crystal; symmetry; case; method; volume [Å³ per atom]; lab value
Ba6MgZnS8; R32; -; DFT-HSE06; 29.5; -
rhombohedral bismuth; R-3m, #166; -0.8% biaxial strain in the (11-20) plane; PET-OMat-S (machine-learned potential); 36.3; unstrained Bi (R-3m): volume = 35.07 Å³/atom (78 K, diffraction)
HfZr2TiO8; I-42m, #121; -; r2SCAN+D3(BJ); 10.9; -
ScRhAu2; P4/mmm, #123; -; MS2; 16.3; -